Task: estimate the SOGGA result for CaNiC (No. 131).
Answer: cell volume per atom 15.3 Å^3/atom

Q: What does HSE06 give for 2H-YCuO2 (No. 194) ([0001] axis strained uniaxially by +0.8%)?
A: The cell volume per atom is 15.4 Å^3/atom.

Task: estimate the MS-B86bl result for ordered In0.25Ga0.75P0.75As0.25 (No. 38) ([001] axis strained uniaxially by +0.5%) (remark: doubtful: the cell may not be fully relaxed).
Answer: cell volume per atom 22.7 Å^3/atom

Q: What does r²SCAN+rVV10+SOC give for Rh7Ga (No. 225)?
A: The cell volume per atom is 13.6 Å^3/atom.

Q: What does r2SCAN give for Mg2YAs2 (No. 164)?
A: The cell volume per atom is 22.2 Å^3/atom.

Task: estimate the r2SCAN result for InBiO4 (No. 13).
Answer: cell volume per atom 13.1 Å^3/atom

Task: estimate the r2SCAN result for CuTaN2 (No. 141).
Answer: cell volume per atom 11.0 Å^3/atom
In experiments on CuTaN2 (R-3m), the volume is 12.38 Å³/atom (293 K, diffraction).

Q: What does r²SCAN+SOC give for RhAs (No. 194)?
A: The cell volume per atom is 16.1 Å^3/atom.
When RhAs (Pnma) is measured, the volume is 15.09 Å³/atom (diffraction).